We ran DFT-PBE on Bi substituting for Zr in HfZrO4 in Pban (1 in 4) and found that its a-axis lattice constant is 5.147 Å, its b-axis lattice constant is 5.326 Å, its length of lattice vector c is 5.148 Å, its ⟨d⟩ from the doped site to its 4 NNs is 2.233 Å and its change in average atomic volume is 3.264 %. Experimentally, Co2MnGa (Fm-3m) has a = 5.767 Å (Heusler). When Heusler Co2MnGa in Fm-3m is calculated with DFT-PBEsol, the a-axis lattice constant is 5.633 Å. We ran DFT-PBE on Nb2O5 in Pbam, orthorhombic and found that its a-axis lattice constant is 5.737 Å, its b-axis lattice constant is 12.15 Å and its length of lattice vector c is 3.588 Å. We ran DFT-PBEsol on a Mg dopant on an In site in antiperovskite CInTi3 (Mg doping level: 12.5%) and found that its a-axis lattice constant is 4.202 Å, its ⟨d⟩ from the doped site to its 12 NNs is 2.983 Å and its change in average atomic volume is 0.129 %. When Bi4LaLi6Y in P2/m, monoclinic is calculated with DFT-PBE, the a-axis lattice constant is 7.442 Å, the b-axis lattice constant is 4.697 Å and the length of lattice vector c is 8.139 Å. When a Hf dopant on a Ti site in beta-Br3Ti in P63/mcm, hexagonal (site fraction 1/6) is calculated with PBE+D3(BJ), the a-axis lattice constant is 6.577 Å, the length of lattice vector c is 5.992 Å, the ⟨d⟩ from the doped site to its 6 NNs is 2.619 Å and the change in average atomic volume is 2.488 %. We ran DFT-PBE on Cu2InAlSe4 in P-3m1 and found that its a-axis lattice constant is 3.947 Å, its length of lattice vector c is 14.73 Å, its volumetric mass density is 4.884 g/cm3, its nearest-neighbor distance averaged over all atoms is 2.370 Å and its minimum interatomic distance is 2.263 Å. We ran DFT-PBE on a Sb dopant on a Sn site in PbSe2Sn in R-3m, rhombohedral (site fraction 1/7) and found that its a-axis lattice constant is 4.342 Å, its length of lattice vector c is 21.39 Å, its ⟨d⟩ from the doped site to its 6 NNs is 2.939 Å and its change in average atomic volume is 0.746 %. When Cu substituting for Hg in CdHgSe2 in P-4m2 (under +0.5% of biaxial strain in the (001) plane, 1 in 8) is calculated with DFT-PBE, the a-axis lattice constant is 4.435 Å, the length of lattice vector c is 6.028 Å, the ⟨d⟩ from the doped site to its 4 NNs is 2.448 Å and the change in average atomic volume is -2.081 %. When AuCuSn8 in C222, orthorhombic is calculated with DFT-PBE, the a-axis lattice constant is 6.653 Å, the b-axis lattice constant is 11.72 Å, the length of lattice vector c is 6.532 Å, the volumetric mass density is 7.889 g/cm3, the nearest-neighbor distance averaged over all atoms is 2.822 Å and the minimum interatomic distance is 2.804 Å. Experimentally, O2Ti (phase not stated) has a density of 4 g/cm³. We ran DFT-PBE on O2Ti in Pnma, orthorhombic and found that its a-axis lattice constant is 5.983 Å, its b-axis lattice constant is 3.775 Å, its length of lattice vector c is 9.064 Å, its volumetric mass density is 2.591 g/cm3, its nearest-neighbor distance averaged over all atoms is 1.843 Å and its minimum interatomic distance is 1.787 Å. When a Nb dopant on a Hf site (site 1 of 2) in GeHf2O8Si in I-4, tetragonal (site fraction 1/4) is calculated with DFT-PBEsol, the a-axis lattice constant is 4.779 Å, the length of lattice vector c is 10.34 Å, the ⟨d⟩ from the doped site to its 8 NNs is 2.165 Å and the change in average atomic volume is -0.614 %. As measured, BNb (Cmcm) has a = 3.298, b = 8.724, c = 3.166 Å (diffraction, on the paper's own axes) and a density of 7.5 g/cm³. When CrB-type BNb is calculated with DFT-PBEsol, the a-axis lattice constant is 3.277 Å, the b-axis lattice constant is 8.690 Å, the length of lattice vector c is 3.153 Å, the volumetric mass density is 7.674 g/cm3, the nearest-neighbor distance averaged over all atoms is 2.136 Å and the minimum interatomic distance is 1.877 Å. When an In dopant on a Si site (8-fold site) in CuSi2Zr in P4/nmm, tetragonal (site fraction 1/16) is calculated with DFT-PBEsol, the a-axis lattice constant is 3.700 Å, the length of lattice vector c is 8.963 Å, the ⟨d⟩ from the doped site to its 8 NNs is 2.807 Å and the change in average atomic volume is 1.613 %. When NbReSi4 in C2/m, monoclinic is calculated with DFT-PBE, the a-axis lattice constant is 8.568 Å, the b-axis lattice constant is 3.231 Å, the length of lattice vector c is 6.509 Å, the volumetric mass density is 7.795 g/cm3, the nearest-neighbor distance averaged over all atoms is 2.636 Å and the lattice angle β of the conventional cell is 112.2 degrees. Experiment gives BP (F-43m) a = 4.538 Å (zincblende, 298 K) and a density of 2.89 g/cm³ (sphalerite, 300 K, pycnometry). We ran DFT-PBEsol on cubic BP and found that its a-axis lattice constant is 4.521 Å, its volumetric mass density is 3.004 g/cm3, its nearest-neighbor distance averaged over all atoms is 1.957 Å and its average bond length from B to its 4 closest atoms is 1.957 Å.